[HSE06] alpha-cesium chloride: ε_inf = 2.63 [experiment: electronic permittivity = 2.6]
[HSE06] corundum-type Co4Nb2O9, r2SCAN+U relaxed structure (remark: on the structure from r²SCAN+U): ε_inf = 4.83
[PBE+D3] bixbyite indium oxide: ε_inf = 4.91 [experiment: electronic permittivity = 4.6 (bixbyite)]
[RPBE] BN [F-43m]: ε_inf = 4.64 [experiment: electronic permittivity = 4.5 (zincblende)]
[RPBE] Sr(N3)2 [Fddd]: ε_inf = 2.73
[RPBE] seligmannite PbCuAsS3: ε_inf = 8.16
[r2SCAN with independent particles and HSE06's gap] bismuth tantalate [No. 52], at the r²SCAN equilibrium geometry: ε_inf = 4.96
[r2SCAN] diamond (carbon): ε_inf = 5.76 [experiment: electronic permittivity = 5.7]
[revPBE] magnesium silicide [No. 225]: ε_inf = 15.3 [experiment: electronic permittivity = 13.3]
[revPBE+D3] t-zirconia: ε_inf = 5.49 [experiment: electronic permittivity = 4.9 (tetragonal, average over directions)]
[HSE06] CdCl2-type nickel iodide [No. 166], geometry from r2SCAN+U with rVV10 dispersion (remark: on the structure from r²SCAN+U+rVV10): ε_inf = 5.51
[r2SCAN] zinc-blende GaP [F-43m], on the r2SCAN+rVV10 structure: ε_inf = 9.32 [experiment: electronic permittivity = 9.11 (cubic)]
[r2SCAN+D3] KVO3 [Pbcm]: ε_inf = 3.21
[revPBE+D3] Li2SO4·H2O [No. 4]: ε_inf = 2.30
[r2SCAN] potassium trimolybdate [No. 15]: ε_inf = 3.14
[RPBE] zirconium triselenide [No. 11]: ε_inf = 7.39